First-principles data

Task: estimate the r2SCAN result for AgAuSe2 [C2/m, #12].
Answer: resistivity times mean free path along worst axis 171 ×10⁻¹⁶ Ω m²

Task: estimate the r2SCAN result for InGa4 [I4/mmm].
Answer: electrons per atom (filled shells, In 5s) 1.4, band centre from the Fermi level (filled shells, In 5s) -3.79 eV, electrons per atom (filled shells, In 5p) 1.2, band centre from the Fermi level (filled shells, In 5p) -4.06 eV, electrons per atom (filled shells, Ga 4s) 1.1 and band centre from the Fermi level (filled shells, Ga 4s) -6.12 eV

Task: estimate the r2SCAN result for ScMgCu4Sn2 [P4/mmm, #123].
Answer: mean Bader charge (Sc) 1.47 e, mean Bader charge (Mg) 1.60 e, mean Bader charge (Cu) -0.58 e and mean Bader charge (Sn) -0.38 e

Q: What does r²SCAN+rVV10 give for Cs2CaI3Br [Immm, #71]?
A: The mean electron effective mass is 0.68 electron masses.

Q: What does r²SCAN shifted to the HSE06 gap give for Sr3WO5Cl2 [Cmcm]?
A: The refractive index at long wavelengths is 1.83, the electronic permittivity is 3.34, the refractive index at 589 nm is 1.86, the birefringence at long wavelengths is 0.031, the birefringence at 589 nm is 0.036 and the Abbe number is 41.

Task: estimate the r2SCAN result for Na2ZrPoO6 [R-3].
Answer: volume 13 Å³ per atom

Q: What does r2SCAN give for Na2Ca2Ta3O10 [I4/mmm, #139]?
A: The volume is 13 Å³ per atom.
In experiments on it, the volume is 12.73 Å³/atom (diffraction).

Task: estimate the r2SCAN result for Hf3MnRh2 [P4/mmm].
Answer: permittivity at 633 nm (ε1) 4.4 and permittivity at 633 nm (ε2) 17